Calculated properties

At the r2SCAN0 level, YSc4AlN6 (space group P-3m1, trigonal) shows a computed lowest direct band-gap energy E_dir of 3.067 eV.
At the SevenNet-0 (machine-learned potential) level, MgYPdAg (space group F-43m, cubic) shows an incompressibility of 72 GPa.
According to DFT (PBEsol), CaZn7S5Se3 (space group P3m1, trigonal) has an electron band mass of 0.16 m₀.
At the HSE06 hybrid DFT level, Ti2TaMo3 (space group Cmmm, orthorhombic) (-1% [100] uniaxial strain) shows an atomic volume of 15.9 Å^3/atom.
At the r2SCAN meta-GGA level, Al2SbAs (space group P-4m2) (4 + 4 superlattice) shows an atomic volume of 26.0 Å^3/atom.
According to rev-vdW-DF2, Ti2Co (space group I4/mmm, tetragonal) (8 GPa) has an atomic volume of 13.3 Å^3/atom. As measured, Ti2Co (Fd-3m) at ambient pressure has a volume of 12.70 Å³/atom (diffraction).
According to MACE-MPA-0 (machine-learned potential), Cr5Ru3 (space group P4/mmm, tetragonal) (remark: without LO-TO splitting) has a maximum zone-center phonon frequency (no LO-TO splitting) of 232 cm^-1.
According to DFT (PBEsol), DyVO4 (space group I41/amd) has a largest on-site spin moment of 4.873 μ_B. Experiment gives it an ordered moment of 9 μB (for Dy, 1.85 K).